First-principles data

We ran r2SCANh on X2-Y2SiO5 (C2/c, no. 15) and found that its calculated minimum direct band gap is 6.31 eV. As measured, Y2SiO5 (C2/c) has an optical gap of 6.69 eV (8 K).

When Pb3O4 (P42/mbc) (on the r2SCAN structure) is calculated with QSGW, the calculated minimum direct band gap is 3.28 eV.

We ran DD-RSH-CAM on Tb4GaSbS9 (Aea2) (on the r2SCAN structure) (remark: 4f levels left out) and found that its calculated minimum direct band gap is 3.39 eV. In experiments on Tb4GaSbS9 (Aea2), the band gap is 2.44 eV (orthorhombic).

When NaInSe2 (R-3m, no. 166) is calculated with RPBE, the calculated minimum direct band gap is 1.12 eV.

When SrGa2S4 (Fddd, no. 70) is calculated with HSE06, the calculated minimum direct band gap is 4.02 eV.

We ran G0W0@r2SCAN on Cs2ZnGe3S8 (P21/c, no. 14) (structure relaxed with r2SCAN+rVV10) (remark: it relaxed far from the starting structure) and found that its calculated minimum direct band gap is 4.01 eV.

When chalcopyrite ZnGeP2 (I-42d) is calculated with optB86b-vdW, the calculated minimum direct band gap is 1.26 eV. In experiments on it, the smallest direct gap is 2.37 eV (chalcopyrite, 300 K, A transition, pseudodirect material).

We ran HSE06 on Na2Te (Fm-3m) and found that its calculated minimum direct band gap is 2.88 eV.